## Ni$_{5}$Fe (Cmmm), with the lattice vectors of FePd$_{5}$
DFT (PBEsol) results
magnetic moment: 1.06 μB/atom

## Zn$_{3}$CoLa (Pm-3m), pressure: 5 GPa
SCAN results
density of states within about 0.2 eV of the Fermi level: 0.609 states/eV per atom
spin polarisation near the Fermi level: -3.20 %
largest spin moment on one atom: 0.942 μB

## ST12 C
mBJ results
computed smallest direct gap: 6.039 eV
experiment: C (diamond, Fd-3m): smallest direct gap 7.3 eV (Γ25'v to Γ15c)

## Ga$_{2}$Co$_{4}$FeMn (R3m), (11-20) in-plane biaxial strain of +3.6%, no out-of-plane cell relaxation
DFT (PBEsol) results
density of states within about 0.4 eV of the Fermi level: 0.685 states/eV per atom
spin polarisation near the Fermi level: 13.37 %
largest spin moment on one atom: 2.919 μB
energy relative to the unstrained cell: 40.90 meV/atom
mean in-plane stress, positive in tension: 14.63 GPa

## HfS$_{2}$ (Pa-3)
PET-MAD-S 1.6 (machine-learned potential) results
remark: doubtful: it includes the strain energy of another functional's geometry
formation energy: -1.58 eV/atom

## GaFeRbF$_{6}$ (P312), under +3.6% shear between [0001] and [1-100]
LDA+U results
largest spin moment on one atom: 3.783 μB

## Al$_{2}$Mo (I4/mmm)
PET-OMat-S (machine-learned potential) results
volume: 15.4 Å³/atom

## CoNi5Cu4 (P4/mmm)
MS1 results
magnetic moment: 0.43 μB/atom

## Mo$_{2}$Ta (P6$_{3}$/mmc)
MACE-MPA-0 (machine-learned potential) results
formation energy: 0.04 eV/atom

## wolframite-type GaTaO4 (P2/c), +3% biaxial strain in the (001) plane
r2SCANh results
computed band gap: 4.91 eV
experiment: unstrained GaTaO4 (P2/c): band gap 4.61 eV (powder, diffuse reflectance)

## HfNb2Sn (P21/m)
PET-OMat-S (machine-learned potential) results
volume: 20.5 Å³/atom

## CuAu-type IrNb, -2% axial strain in the [001] direction
DFT (LDA) results
density of states within about 0.2 eV of the Fermi level: 0.801 states/eV per atom
mean Fermi velocity: 6.160 10⁵ m/s
uniaxial stress, positive in tension: -6.730 GPa

## Al$_{2}$PtSr (P2$_{1}$/m)
DFT (PBEsol) results
density of states within about 0.4 eV of the Fermi level: 0.468 states/eV per atom
shear modulus (Hill average): 37.76 GPa
Young's modulus (Hill average): 94.57 GPa
highest zone-centre vibration of the computed cell: 345.6 cm⁻¹
Poisson's ratio (Hill average): 0.252
longitudinal speed of sound in a polycrystal: 4.204 km/s

## Hg$_{5}$PbS$_{6}$ (P3m1)
hybrid DFT (HSE06) results
computed band gap: 0.80 eV

## MgAg2GeSe4 (P1)
PBEsol+D3 results
remark: doubtful: it includes the strain energy of another functional's geometry
energy relative to the I-4 order: 13.67 meV/atom

## CuNi$_{4}$Ta$_{3}$ (Pmmm)
MACE-MPA-0 (machine-learned potential) results
formation energy: -0.11 eV/atom

## HfSi3S8 (C2/m)
DFT (r2SCAN) results
hole mass (harmonic mean over directions): 0.549 m_e

## CaGaNO (Pca21)
DFT (PBEsol) results
onset of strong absorption (10 per μm): 3.909 eV
refractive index at 589 nm: 2.356
refractive index at 193 nm: 2.447
extinction coefficient at 193 nm: 1.305

## La$_{4}$Se$_{3}$ (R-3m)
hybrid DFT (HSE06) results
density of states within about 0.2 eV of the Fermi level: 0.514 states/eV per atom

## BiSe$_{2}$ (P-1), pressure: 3 GPa
r2SCAN+D3(BJ) results
volume: 26.8 Å³/atom

## Al$_{2}$Cr$_{3}$HfC$_{2}$ (P3m1)
hybrid DFT (HSE06) results
formation energy: 0.14 eV/atom

## Sn$_{6}$InCu (R-3), -2.4% axial strain in the [1-100] direction
BEEF-vdW results
remark: doubtful
density of states within about 0.2 eV of the Fermi level: 0.414 states/eV per atom

## CTe$_{2}$ (Cmce), pressure: 6 GPa
LDA (VWN) results
density of states within about 0.2 eV of the Fermi level: 0.219 states/eV per atom

## LuOBr (Pmmn), with the lattice vectors of ScOBr
HSE06+BSE results
remark: doubtful
binding energy of the lowest direct exciton: 0.721 eV
refractive index at 589 nm with excitons: 2.074

## Sn$_{2}$Ga$_{2}$AgLiSe$_{8}$ (Imm2)
DFT (r2SCAN) results
volume: 24.0 Å³/atom

## Cs2FeF6 (P-3m1), spins ferromagnetic
HSE12s results
magnetic moment: 0.44 μB/atom

## TaSn4S6Se4 (P3m1)
rev-vdW-DF2 results
formation energy: -0.52 eV/atom

## TaAuLi$_{2}$Se$_{2}$S$_{2}$ (Fmm2)
DFT (PBEsol) results
computed band gap: 0.56 eV

## Zn$_{2}$SiSe$_{4}$ (Fd-3m), with the lattice vectors of Ni$_{2}$SiSe$_{4}$
PET-OMat-S (machine-learned potential) results
shear modulus (Hill average): 25.85 GPa
Young's modulus (Hill average): 71.67 GPa
elastic constant C11: 125.6 GPa
elastic constant C12: 94.64 GPa
elastic constant C44: 36.43 GPa
Poisson's ratio (Hill average): 0.386

## α-TeO$_{2}$
DFT (r2SCAN) results
volume: 14.9 Å³/atom
experiment: volume 14.66 Å³/atom (diffraction)

## CoRu$_{3}$Hf$_{4}$ (Pmmm)
DFT (PBEsol) results
lattice constant a: 3.187 Å
lattice constant b: 4.502 Å
lattice constant c: 8.987 Å
density: 13.86 g/cm³
mean distance to the nearest neighbour: 2.737 Å
shortest distance from Co to its first shell of neighbours: 2.720 Å

## MnTiAs (P-62m), UUD spin structure
DFT (PBEsol) results
spin polarisation near the Fermi level: 11.61 %
largest spin moment on one atom: 1.430 μB
energy relative to the parallel start: -41.91 meV per Mn atom